Compound	Symmetry	measured	Theory	Remark	Result
baddeleyite titanium(IV) oxide	-	TiO2 (anatase, I41/amd): smallest direct gap 3.98 eV (experiment quoted from earlier work)	HSE06 hybrid DFT	-	theoretical smallest valence-to-conduction band separation at the same k-point 3.93 eV
diantimony trisulfide	Pnma	-	r2SCAN+rVV10	without LO-TO splitting	highest optical phonon frequency at Γ 350 cm^-1
MgTe	Fm-3m	-	r2SCAN meta-GGA	-	effective hole mass m$_h$* along the direction of largest mass 0.585 mₑ; VB1–VB2 splitting at the VBM 0.00 eV
CsPbBiS$_3$ (cesium lead bismuth sulfide)	P2$_1$/m	-	r2SCAN+rVV10	-	formation energy from the elements -0.8 eV atom⁻¹
Ga$_3$AsS$_3$	Pc	-	r2SCAN meta-GGA	-	effective hole mass m$_h$* along the direction of largest mass 14.33 mₑ; VB1–VB2 splitting at the VBM 0.21 eV; smallest vertical gap to the next band up among states near the conduction band edge 0.16 eV; smallest energy separation to the next band among states near the valence band maximum 0.12 eV; averaged effective mass of the heavier carrier type (electron or hole) 1.29 mₑ
ThCI	C2/m	-	r2SCAN+rVV10	-	volume per atom 27 A^3/atom
GaAlN$_2$ (gallium aluminum nitride)	Pmc2$_1$	-	HSE06 hybrid DFT	-	volume per atom 11 A^3/atom
Li$_4$Ni$_3$FeO$_8$ (lithium nickel iron oxide)	P-1	-	r2SCANh	-	maximum magnetic moment on an individual atom 3.96 μ_B; saturation magnetisation μ_0M_s 0.00 T; ferromagnetic stabilization energy relative to the lowest competing magnetic order -5 meV per magnetic atom